[r2SCAN+rVV10 with HSE06 band edges] Ba4Sb2O(001) [I4/mmm]/CdGeAs2(100) [I-42d] interface: valence offset (film less substrate) = 0.359 eV, conduction offset (film less substrate) = 0.862 eV
[r2SCAN+rVV10] TiSb2(112) [I4/mcm]/Re(0001) [P6_3/mmc] junction: work of separation = 3.12 J/m², shortest distance across = 2.68 Å, contact potential = -0.552 eV
[r2SCAN+rVV10 with HSE06 band edges] Sr2Ta2O7(010) [Cmcm]/BaTiO3(110) [P4mm] interface: valence offset (film less substrate) = -0.968 eV, conduction offset (film less substrate) = 0.105 eV
[r2SCAN+rVV10 with HSE06 band edges] ThSe(100) [Fm-3m] contact on CdS(100) [F-43m] (remark: this method failed a lab check: a barrier's change between two metals on one substrate): electron barrier = -0.394 eV, hole barrier = 2.50 eV
[r2SCAN+rVV10] LuRh2(111) [Fd-3m]/LiPd(10-10) [P-6m2] junction: work of separation = 3.37 J/m², shortest distance across = 2.50 Å, contact potential = -0.766 eV
[r²SCAN] CaC2-type BaO2: energy of formation = -2.09 eV/atom; vs observed: formation enthalpy = -634.2 kJ/mol (298 K, Kubaschewski thermochemical tables)
[r2SCAN+rVV10 with HSE06 band edges] paratellurite-structured TeO2(101)–Ag(111) interface: electron barrier = 1.38 eV
[r2SCAN+rVV10 with HSE06 band edges] MgRh2O4(110) [Fd-3m]/BaSnO3(110) [Pm-3m] interface, coincidence cell 2: valence offset (film less substrate) = 1.58 eV, conduction offset (film less substrate) = 2.11 eV
[r2SCAN+rVV10] Au2O3(010) [Fdd2]/SrTiO3(110) [Pm-3m] junction: work of separation = 2.14 J/m², shortest distance across = 1.99 Å, interface dipole = 1.02 eV
[r2SCAN+rVV10 with HSE06 band edges] Ru(0001) on Ca-ended CaZrO3(010) (orthorhombic perovskite structure): electron barrier = 2.11 eV
[r2SCAN+rVV10] BaZrO3(110) [Pm-3m]/HfO2(110) [Fm-3m] junction, coincidence cell 3: work of separation = 2.15 J/m², shortest distance across = 2.01 Å, interface dipole = 0.0756 eV
[r2SCAN+rVV10] phosphorene/CdI2 van der Waals heterostructure: binding energy = 13.2 meV/Å², spacing = 3.65 Å, interface dipole = 0.0875 eV
[r2SCAN+rVV10] ZnCr2O4(100) [Fd-3m]/Ba2BiSbO6(01-12) [R-3] junction, coincidence cell 3: shortest distance across = 1.80 Å
[a learned potential, on a structure that it relaxed and DFT didn't] ε-Ti2N [P42/mnm], partner: Ni(111), face: (1 0 0): work of adhesion to Ni(111) by a learned potential, on a structure that it relaxed and DFT didn't = 3.48 J/m²
[r2SCAN+rVV10] YPt2(100) [Fd-3m]/BaO2(001) [I4/mmm] junction: shortest distance across = 2.07 Å, interface dipole = -0.149 eV
[r2SCAN+rVV10 with HSE06 band edges] ZrSe2 on WSeS (remark: this method failed a lab check: barrier for holes): hole barrier from the lower sheet into the upper = 0.0681 eV
[r2SCAN+rVV10 with HSE06 band edges] CdTe(110) [F-43m]/InF3(01-12) [R-3c] interface: valence offset (film less substrate) = 5.11 eV, conduction offset (film less substrate) = -0.0383 eV
[r2SCAN+rVV10 with HSE06 band edges] PtP2(100) [Pa-3]/ZnSiAs2(100) [I-42d] interface: valence offset (film less substrate) = -0.497 eV, conduction offset (film less substrate) = -0.434 eV
[r2SCAN+rVV10] Mo(110) [Im-3m]/CdTe(110) [F-43m] junction (remark: this method failed a lab check: work of separation): work of separation = 1.77 J/m²
[r2SCAN+rVV10] TiN(100) [Fm-3m]/BaAgSb(10-10) [P6_3/mmc] junction (remark: this method failed a lab check: work of separation): work of separation = 0.535 J/m²
[r2SCAN+rVV10] P6/mmm LaCu2(10-11) on Pnma PtSi(101): work of separation = 2.88 J/m², shortest distance across = 2.34 Å, contact potential = -1.78 eV
[r2SCAN+rVV10] Pm-3n Mo3Si(110) on Pm-3m LaPd3(110): work of separation = 3.97 J/m², shortest distance across = 2.58 Å, contact potential = -0.322 eV
[r2SCAN+rVV10] CeO2(110) [Fm-3m]/K2Pt(110) [Fm-3m] junction: work of separation = 1.20 J/m², shortest distance across = 2.62 Å, interface dipole = 0.815 eV
[r²SCAN] Tl2ZrO3 [P2_1/m]: density = 7.62 g/cm³, energy above competing phases = 44 meV/atom, cohesive energy = 5.22 eV/atom
[r2SCAN+rVV10 with HSE06 band edges] CuGaSe2(110) [I-42d]/NbRuSb(110) [F-43m] interface: valence offset (film less substrate) = -0.0275 eV, conduction offset (film less substrate) = 0.343 eV
[r2SCAN+rVV10] AgAlO2(10-10) [P6_3/mmc]/NiO(100) [Fm-3m] junction: work of separation = 0.874 J/m², shortest distance across = 2.26 Å, interface dipole = -0.526 eV
[r2SCAN+rVV10] BaTiO3(11-20) [R3m]/SmSI(0001) [R-3m] junction: work of separation = 0.267 J/m², shortest distance across = 3.30 Å, interface dipole = 0.163 eV
[r2SCAN+rVV10 with HSE06 band edges] InAs(110) [F-43m]/Ca3SnO(110) [Pm-3m] interface: valence offset (film less substrate) = -0.938 eV, conduction offset (film less substrate) = -0.888 eV
[r2SCAN+rVV10] NaHoS2(0001) [R-3m]/Rb2PtS2(011) [Immm] junction: work of separation = 0.767 J/m², shortest distance across = 2.70 Å, interface dipole = -0.451 eV
[r2SCAN+rVV10] InSb(110) [F-43m]/ZnWO4(111) [P2/c] junction: work of separation = 0.395 J/m², shortest distance across = 2.17 Å, interface dipole = -0.810 eV
[r2SCAN+rVV10 with HSE06 band edges] Mo2C(010) [Pbcn] contact on IrF3(01-12) [R-3c] (remark: this method failed a lab check: a barrier's change between two metals on one substrate): electron barrier = 2.41 eV, hole barrier = 0.816 eV
[r2SCAN+rVV10] CaTi2O4(021) [Cmcm]/BaAg2(011) [Imma] junction: work of separation = 1.59 J/m², shortest distance across = 2.55 Å, contact potential = 1.54 eV